Calculated properties

monoclinic GeSiN2O in Cm, -1% uniaxial strain parallel to [100]; HSE06@PBE; calculated energy gap 4.9 eV
FeI2 in P-3m1; LDA; DOS within ~0.2 eV of E_F 1.262 states/eV per atom; ⟨v_F⟩ 0.857 10⁵ m/s; spin polarization near the Fermi level -97.96 %; highest spin moment of any atom 3.234 μB [expt.: ordered moment 3.7 μB (for Fe)]
CdGeBi2 in I-42d; r2SCAN; cell volume per atom 35 Å^3/atom
trigonal ordered ZrS1.5Se0.5 in P3m1; vdW-DF-cx; m_h* (harmonic average over directions) 0.302 m0
monoclinic ordered Ga1.5Al0.5O3 in Cm; PBE; electron band mass 0.26 m0
hexagonal AuAgIn in P6_3/mmc; LDA (VWN); calculated energy gap 0.0 eV
trigonal CaBe2As2 in P-3m1, -1% uniaxial strain parallel to [0001]; PET-OMAD-S+D3(BJ) (machine-learned potential); strain energy per atom 0.772 meV/atom; σ (uniaxial, tension positive) -1.443 GPa
rhombohedral InGaZnO4 in R3m, +1.5% (0001) biaxial strain; PBE; lattice parameter a 3.406 Å; lattice constant c 25.74 Å; theoretical density 6.046 g/cm^3; average nearest-neighbor distance ⟨d_NN⟩ 2.014 Å; shortest center-to-vertex distance in the O coordination polyhedron 1.962 Å; longest O bond length in the first coordination shell 2.235 Å [expt.: InGaZnO4 (R-3m): density 6.1 g/cm³ (single crystal, epitaxial film, X-ray reflectivity)]
ZnTe; PBE; cell volume per atom 29 Å^3/atom [expt.: volume 28.08 Å³/atom (diffraction)]
tetragonal LaRh2Ge2 in I4/mmm, P = 8 GPa; PET-OMat-S (machine-learned potential); cell volume per atom 18 Å^3/atom
diaspore (HAlO2) in Pnma; MACE-MPA-0+D3(BJ) (machine-learned potential); cell volume per atom 7 Å^3/atom [expt.: volume 7.38 Å³/atom (diffraction)]
TaNbCo6 in P4/mmm, -1.2% biaxial strain in the (100) plane; LDA; cell volume per atom 11 Å^3/atom